rhombohedral Sc4Ag2CuAl (R-3m) was studied in DFT-LDA, where its V/N equals 17.8 Å³ per atom. Within DFT (r2SCAN), RhPt2Cu4Ni (I4/mmm) is found to have a V/N of 12.7 Å³ per atom. KNi2S2 (I4/mmm) was studied in DFT (PBEsol), where its V/N equals 17.2 Å³ per atom. As measured, it has a volume of 18.44 Å³/atom (diffraction). Within optB86b-vdW, rhombohedral Ag2IrCl6 (R-3) is found to have a V/N of 22.2 Å³ per atom. rhombohedral Bi4O3Te3 (R3m) was studied in r²SCAN+D3(BJ), where its V/N equals 24.2 Å³ per atom. Within rVV10, triclinic C4H6O2Te2 (P-1) is found to have a V/N of 13.1 Å³ per atom. Within DFT (r2SCAN), orthorhombic K2MgIBr3 (Immm) (pressurized to 1.5 GPa) is found to have a V/N of 33.4 Å³ per atom. tetragonal VW4Ge3 (I4/mcm) ((001) in-plane biaxial strain of +1.5%) was studied in DFT (PBEsol), where its V/N equals 14.9 Å³ per atom.